PBE gives BaSnZr2O6 (Cmcm) a cell volume per atom of 15.0 Å³/atom. PBE gives rock salt VN (Fm-3m, No. 225) a cell volume per atom of 8.8 Å³/atom. In experiments on it, the volume is 8.79 Å³/atom (diffraction). PET-MAD-S 1.6 (machine-learned potential) gives Ca (I4/mmm, No. 139) (remark: doubtful) a cell volume per atom of 42.8 Å³/atom. Measurements on Ca (Fm-3m) find a volume of 43.34 Å³/atom (diffraction). LDA gives Ag5InSnSb (Pmm2, No. 25) (+1.5% isotropic strain within the (001) plane) a cell volume per atom of 19.0 Å³/atom.